Calculated properties

Within PET-MAD-S 1.6+D3(BJ) (machine-learned potential), Ge3Si3N8 (space group R-3m) is found to have a bulk modulus of 275 GPa.
Within PBEsol, KLaHf2O6 (space group Amm2) is found to have a lattice constant a of 8.221 Å, a b-axis length of 5.746 Å, a unit-cell parameter c of 5.772 Å, a mass density of 7.686 g/cm³ and a ⟨dNN⟩ of 2.177 Å.
As measured, SnO2 (rutile (cassiterite), P42/mnm) has a highest zone-centre phonon of 773 cm⁻¹ (Raman). scrutinyite-type SnO2 was studied in SevenNet-0 (machine-learned potential) (remark: without LO-TO splitting), where its maximum zone-center phonon frequency (no LO-TO splitting) equals 691 cm⁻¹.
K2TeO3 (space group P-3) was studied in HSE06@PBE, where its calculated lowest direct bandgap equals 4.988 eV.
GaAl2F9 (space group P4/mmm) (-1% axial strain in the [110] direction) was studied in PBEsol, where its lattice constant a equals 3.702 Å, its unit-cell parameter c equals 11.07 Å, its mass density equals 3.226 g/cm³, its ⟨dNN⟩ equals 1.832 Å, its minimum first-shell coordination distance d_min of Ga equals 1.851 Å and its longest Ga–X distance (X = first-shell neighbor) equals 1.925 Å.
Rb4ZrPtBr12 (space group P-3m1) was studied in SevenNet-0 (machine-learned potential), where its heat of formation equals -1.43 eV atom⁻¹.
Within PBEsol, SnGe3O8 (space group Immm) (+0.8% uniaxial strain along [010]) is found to have a conduction-band effective mass of 0.20 m0.
Ti2Co3Ag (space group R-3m) was studied in PBE, where its mean atomic volume equals 14.0 Å³/atom.
Within PBE, Li2Pd3Ni3 (space group Pbam) is found to have a mean atomic volume of 12.7 Å³/atom.
When Si (Cmcm) is measured, a = 3.815, b = 10.684, c = 12.628 Å (single crystal, 100 K, single-crystal X-ray diffraction, on the paper's own axes) and the density is 2.163 g/cm³ (Si24). open-framework Si (Si24) (space group Cmcm) was studied in PBE, where its lattice constant a equals 3.854 Å, its b-axis length equals 10.75 Å, its unit-cell parameter c equals 12.75 Å, its mass density equals 2.119 g/cm³, its ⟨dNN⟩ equals 2.354 Å and its minimum first-shell coordination distance d_min of Si equals 2.349 Å.
Within PBE0@PBE, SnSiO4 (space group P2) (-4.5% axial strain in the [010] direction) is found to have a calculated band-gap energy of 4.66 eV.
Within PBE, Ge3TiO8 (space group Immm) (remark: doubtful) is found to have a conduction-band effective mass of 1.19 m0.
Fe4P (space group Pm-3m) was studied in PBEsol, where its mean atomic volume equals 13.6 Å³/atom.
Fe4Co4CN (space group P4/mmm) was studied in PBE, where its calculated band-gap energy equals 0.00 eV.
Within MACE-MPA-0 (machine-learned potential), In3GaSb4 (space group Cm) (under biaxial strain of -1% in the (001) plane) is found to have a mean atomic volume of 34.1 Å³/atom.
Within LDA, Li2TaSbO6 (space group R3) (-0.5% biaxial strain in the (0001) plane) is found to have a mean atomic volume of 10.1 Å³/atom.
TaNbO4 (space group P-421m) was studied in LAK, where its N(E) within ~0.4 eV of EF equals 0.382 states/eV per atom.
Within SCAN, In4Se3S (space group P3m1) (P3m1 order with 0% unlike pairs) (remark: doubtful: it includes the strain energy of another functional's geometry) is found to have an energy measured from that of the P3m1 ordering with an unlike-pair fraction of 17% of -0.006 meV per atom.
Ba2ZrTiO6 (space group Fm-3m) was studied in MACE-MPA-0 (machine-learned potential), where its longitudinal sound speed in the polycrystalline material equals 6.768 km/s, its S-wave velocity of the polycrystalline material equals 3.863 km/s and its Debye temperature from elastic constants equals 527.6 K.
HfZrCN (space group P4/mmm) was studied in PBEsol, where its mean atomic volume equals 12.0 Å³/atom.
Experiment gives unstrained Co2B (I4/mcm) a band gap of 0 eV (a metal, no gap). Within PBE, Co2B (space group I4/mcm) (under biaxial strain of +3% in the (001) plane) is found to have a calculated band-gap energy of 0.00 eV.
Within optB88-vdW, PtCd2Zn (space group P4/mmm) (+2% uniaxial strain along [001]) is found to have a N(E) within ~0.2 eV of EF of 0.370 states/eV per atom, a mean Fermi speed of 9.442 10⁵ m/s and a uniaxial stress (+ tensile, − compressive) of 0.973 GPa.
Within SevenNet-0+D3(BJ) (machine-learned potential), RbLiMn3O6 (space group C2) (remark: without LO-TO splitting) is found to have a maximum zone-center phonon frequency (no LO-TO splitting) of 572 cm⁻¹.
Within PBEsol, Be3B2O6 (space group P42/mnm) (-2% uniaxial strain along [100]) is found to have an E_strained − E_unstrained of 1.853 meV per atom and a uniaxial stress (+ tensile, − compressive) of -4.245 GPa.